Simulation summary

HSE06 predicts that Sr3Ga3Ge2NbO14 (P321) has a cell parameter a of 8.415 Å, a length of lattice vector c of 5.121 Å, a D_calc of 4.940 g/cc and an average nearest-neighbor distance of 1.890 Å.
PBEsol gives Cr4Al2SiC (P-6m2) a cell parameter a of 2.743 Å, a length of lattice vector c of 28.72 Å, a D_calc of 5.361 g/cc, an average nearest-neighbor distance of 2.308 Å, a shortest Cr–X distance (X in the first shell) of 1.923 Å and a longest Cr–X distance (X = first-shell neighbor) of 2.743 Å.
HSE06 predicts that monoclinic Ba2BiTaO6 (under biaxial strain of +1.5% in the (010) plane) has a cell parameter a of 10.60 Å, a b of 5.963 Å, a length of lattice vector c of 6.185 Å, a D_calc of 7.916 g/cc, an average nearest-neighbor distance of 2.182 Å and a shortest Ba–X distance (X in the first shell) of 2.740 Å.
r2SCAN gives La8Pd2Se2S3O (C2/m) (external pressure of 4.5 GPa) a cell parameter a of 14.28 Å, a b of 8.078 Å, a length of lattice vector c of 8.277 Å, a D_calc of 6.739 g/cc, an average nearest-neighbor distance of 2.822 Å and a shortest Se–X distance (X in the first shell) of 2.952 Å.
HSE06 predicts that spinel CdIn2O4 (Fd-3m) (external pressure of 4 GPa) has a cell parameter a of 9.132 Å, a D_calc of 7.082 g/cc and an average nearest-neighbor distance of 2.172 Å. Experiment gives CdIn2O4 (spinel, Fd-3m) at ambient pressure a = 9.167 Å and a density of 6.92 g/cm³ (powder).
r2SCAN gives Cu3Au-type TiPt3 a cell parameter a of 3.925 Å, a D_calc of 17.39 g/cc, an average nearest-neighbor distance of 2.775 Å, a shortest Pt–X distance (X in the first shell) of 2.775 Å and a longest Pt–X distance (X = first-shell neighbor) of 2.775 Å. When it is measured, a = 3.916 Å (experimental value quoted from earlier literature).
HSE06+D3 gives CrO2Cl2 (P21) (external pressure of 1.5 GPa) a cell parameter a of 6.243 Å, a b of 4.801 Å, a length of lattice vector c of 6.922 Å, a D_calc of 2.584 g/cc, an average nearest-neighbor distance of 1.764 Å and a shortest O–X distance (X in the first shell) of 1.550 Å.
r2SCAN gives Ti2Mo8AlNi (P-1) (external pressure of 6 GPa) a cell parameter a of 5.007 Å, a b of 6.316 Å, a length of lattice vector c of 6.779 Å, a D_calc of 8.857 g/cc, an average nearest-neighbor distance of 2.607 Å and a shortest Al–X distance (X in the first shell) of 2.695 Å.
r2SCAN gives Sc2Se3 (R-3) a cell parameter a of 6.697 Å, a length of lattice vector c of 19.12 Å, a D_calc of 4.385 g/cc and an average nearest-neighbor distance of 2.681 Å. As measured, Sc2Se3 (Sc2S3 type, orthorhombic, Fddd) has a density of 4.55 g/cm³ (298 K).
r2SCAN+D3(BJ) predicts that C18H14N2S4 (P21/c) (under biaxial strain of +0.5% in the (100) plane) has a cell parameter a of 8.411 Å, a b of 12.87 Å, a length of lattice vector c of 7.968 Å, a D_calc of 1.529 g/cc, an average nearest-neighbor distance of 1.250 Å and a shortest S–X distance (X in the first shell) of 1.720 Å. In experiments on C18H14N2S4 (P21/c), a = 8.506, b = 13.054, c = 7.966 Å (295 K, X-ray diffraction, on the paper's own axes).
r2SCAN gives La2VNiO6 (R-3) (under biaxial strain of +1% in the (0001) plane) (remark: not the ground state) a cell parameter a of 5.626 Å, a length of lattice vector c of 13.05 Å, a D_calc of 6.730 g/cc, an average nearest-neighbor distance of 2.046 Å, a shortest La–X distance (X in the first shell) of 2.422 Å and a longest La–X distance (X = first-shell neighbor) of 2.422 Å.
HSE06+D3 predicts that Si2HCl5 (P21/c) (uniaxially strained by +3.6% along [001]) has a cell parameter a of 7.396 Å, a b of 12.66 Å, a length of lattice vector c of 10.52 Å, a D_calc of 1.669 g/cc, an average nearest-neighbor distance of 1.894 Å and a shortest Cl–X distance (X in the first shell) of 2.031 Å.